DFT results

orthorhombic RbY(TeO₃)₂ in Pnma | BLYP | volume: 20.7 A^3/atom; vs experiment: volume = 17.90 Å³/atom (298 K, diffraction)
1T-platinum disulfide in P3̄m1 | revPBE+D3 | formation enthalpy: -0.41 eV atom⁻¹; vs experiment: formation enthalpy = -26.64 kcal/mol (298 K)
monoclinic hydrogen trititanate in C2/m | PBEsol | formation enthalpy: -2.55 eV atom⁻¹
tetragonal iron telluride | LAK | calculated E_g (direct): 0.78 eV
tetragonal lead fluorobromide in P4/nmm | OFR2 | lattice parameter along the a axis: 4.146 Å | lattice constant c: 7.569 Å; vs experiment: a = 4.188, c = 7.605 Å (tetragonal)
rock-salt barium selenide in Fm3̄m, structure from r2SCAN with the rVV10 vdW correction | r2SCAN+rVV10 with independent particles and r2SCAN+rVV10's gap | high-frequency dielectric constant ε_∞: 5.11; vs experiment: electronic permittivity = 4.97 (rock-salt)
monoclinic BaCuB₂O₅ in C2 | PBE | spin moment at the Cu site: 0.59 μ_B
fluorite-type LuH2 in Fm-3m | HSE06 | lattice parameter along the a axis: 5.026 Å; vs experiment: a = 5.033 Å (fluorite type)